r2SCAN+rVV10 run on Tl4SiCS6 in P-1 finished: total magnetic moment per atom = 0.00 Bohr magnetons per atom
r²SCAN run on hexagonal close-packed Ru finished: atomic volume = 13.5 A^3/atom [experiment: volume 13.55 Å³/atom (diffraction)]
HSE06 run on Y12Gd4O23 in #1 finished: calculated smallest direct band-gap energy Eg,dir = 1.81 eV, calculated energy gap including spin-orbit interaction = 1.71 eV
r2SCAN+rVV10 run on Ir2Te3Se3 in #148 finished: calculated band gap = 0.00 eV
r2SCAN+D4 run on GeSiSe3 in #12 finished: total magnetic moment per atom = 0.00 Bohr magnetons per atom
r2SCANh run on Ag16Cd8PtGe7S32 in P1 finished: calculated band gap = 0.71 eV
the study of a defect (r2SCAN, against HSE06's band edges, with one trapped carrier's self-interaction removed) run on Sr3B2N4 in #221, Na at the Sr position (Na_{Sr}) finished: formation energy of the defect with the Fermi level at mid-gap, under growth conditions that favour it = 1.46 eV
r²SCAN run on Al12Ga4LiAs16 in #217, (110)-oriented surface (remark: on the AlAs side of (110), N next to Al, H to As) finished: dissociation barrier of adsorbed NH3 (r2SCAN) = 1.27 eV, r²SCAN transition state energy for dissociative chemisorption of NH3 = -0.36 eV, dissociative chemisorption energy of NH3 with fragments on neighbouring sites at the r²SCAN level = -0.51 eV
r²SCAN run on SnGe3S6 in #4, (100)-oriented surface finished: surface formation energy = 0.04 J m⁻²
r²SCAN run on Dy2O3 in #166 (remark: 4f moments left out) finished: total magnetic moment per atom = 0.00 Bohr magnetons per atom
r2SCAN+D4 run on Y2CF2 in #164, (0001)-oriented surface finished: surface formation energy = 0.45 J m⁻²
r²SCAN run on Ga4CuLi2 in #123 finished: density = 5.53 g/cm^3, E_compound − E_competing phases = 113 meV per atom, cohesive energy = 2.80 eV/atom, N(EF) = 0.30 per eV per atom
r2SCAN+rVV10 run on NaSnP in R-3m, (0001) surface finished: VBM depth below vacuum = 1.88 eV
r2SCAN+rVV10 run on RhO2 in #62 finished: energy gain of the FM state over the most stable alternative spin configuration = -13 meV per magnetic atom
HSE06 run on Zn3WN4 in Pmn21 finished: calculated smallest direct band-gap energy Eg,dir = 4.04 eV, density = 7.36 g/cm^3
r²SCAN run on TmAu2Cd in Fm-3m finished: ΔEf = -0.74 eV/atom
r2SCANh run on Al4Si33C36 in P1 finished: calculated band gap = 2.97 eV
r²SCAN run on Sr2LaAl2O7 in I4/mmm finished: ΔEf = -3.23 eV/atom
r2SCAN+U run on TiV9O25 in P-1 (remark: the magnetic order is undecided) finished: total magnetic moment per atom = 0.03 Bohr magnetons per atom
r²SCAN run on Co3Ir7 in C2/m finished: degree of elongation of the equilibrium particle shape = 1.02, flatness of the equilibrium crystal habit = 1, average surface energy γ_avg of the Wulff particle = 2.41 J m⁻², formation energy of a 5 nm nanoparticle = 0.306 eV/atom, ECS sphericity = 0.91
r²SCAN run on Ti5HfC4 in #12 finished: modulus of rigidity (G) = 115 GPa, Young modulus = 285 GPa
HSE06 run on HfCdO3 in #161 finished: calculated smallest direct band-gap energy Eg,dir = 4.05 eV, calculated energy gap including spin-orbit interaction = 4.04 eV
r2SCAN+rVV10 run on AcNbO4 in I41/a finished: ΔEf = -3.46 eV/atom
r2SCAN+rVV10 run on Ti3Nb2WO14 in C2/m finished: K0 = 130 GPa